Calculated properties

| crystal | space group | system | theory | remark | largest atomic spin magnetic moment [μ_B] | lab value |
|---|---|---|---|---|---|---|
| strontium ruthenium oxide (SrRuO$_{3}$) | I4/mcm | - | DFT-HSE06 | - | 1.453 | SrRuO3 (Pnma): ordered moment = 1.4 μB (for Ru, neutron powder diffraction) |
| ZrVSi$_{2}$O$_{7}$ | C2 | - | DFT-PBEsol | - | 2.497 | - |
| tetragonal YNbO$_{4}$ | - | Te dopant on a Nb site, Te doping level: 25% | r2SCAN+rVV10 | doubtful: the cells may differ in a second way, such as a distortion that only some of them made, so their differences needn't come from the stated change | 0.191 | - |
| U$_{2}$AsN$_{2}$ | P-3m1 | - | HISS | - | 1.327 | ordered moment = 1.6 μB (for U, 4 K, neutron diffraction) |
| wurtz-stannite Ag$_{2}$CdGeS$_{4}$ | - | Be dopant on a Ge site, sublattice concentration 1/4 | DFT-PBEsol | - | 0.000 | - |
| Cu2WO5 | C2/m | - | BLYP | - | 0.013 | - |
| Na$_{2}$H$_{4}$NiSe$_{2}$O$_{10}$ | P-1 | - | LDA+U | - | 1.730 | - |
| hafnium niobium nickel silicide (HfNbNi$_{2}$Si$_{4}$) | P4mm | - | HSE03 | doubtful | 0.587 | - |